DFT results

Compound & Space group & Case & Method & Result & experiment \\
\hline
beta-MnO2 & P42/mnm & - & r2SCAN+U & volume 9.2 Å³ per atom & volume = 9.26 Å³/atom (diffraction) \\
InCrO$_3$ & R3c & start: HSE06 & spin-polarised G₀W₀@HSE06 (with PBE+U's spin-orbit coupling added) & band gap by G0W0 from HSE06 with spin-orbit coupling 3.81 eV; splitting of the conduction edge between the spins by G0W0 from HSE06 with spin-orbit coupling 0.08 eV; margin from the conduction edge up to the lowest empty d level by G0W0 from HSE06 with spin-orbit coupling 0.90 eV & - \\
TcBr3 & P-62m & - & r2SCAN+rVV10 & magnetisation 0.00 T; lead of parallel spins over the best other order -9 meV per magnetic atom & - \\
Mn2CoSb & F-43m & - & DFT-r2SCAN & largest atomic moment 3.60 μB; magnetisation 0.00 T; size of the spin polarisation at Fermi level 0.0 %; lead of parallel spins over the best other order -85 meV per magnetic atom & saturation moment per atom = 0.98 μB (polycrystal, 5 K, SQUID) \\
ilmenite NiTiO$_3$ & R$\bar{3}$ & - & r2SCAN+U & calculated least direct gap 3.27 eV & - \\
Na$_2$PdS$_2$ & Cmc2$_1$ & - & r2SCAN+rVV10 & volume 19.6 Å³ per atom & - \\
WTeSe & R3m & - & DFT-HSE06 & calculated band gap 1.07 eV & - \\
demicheleite-(I) (BiSI) & - & - & an optimally tuned hybrid (PBE-based, with a spin-orbit correction) & calculated excess of the least direct gap over the band gap, by the optimally tuned hybrid 0.03 eV & - \\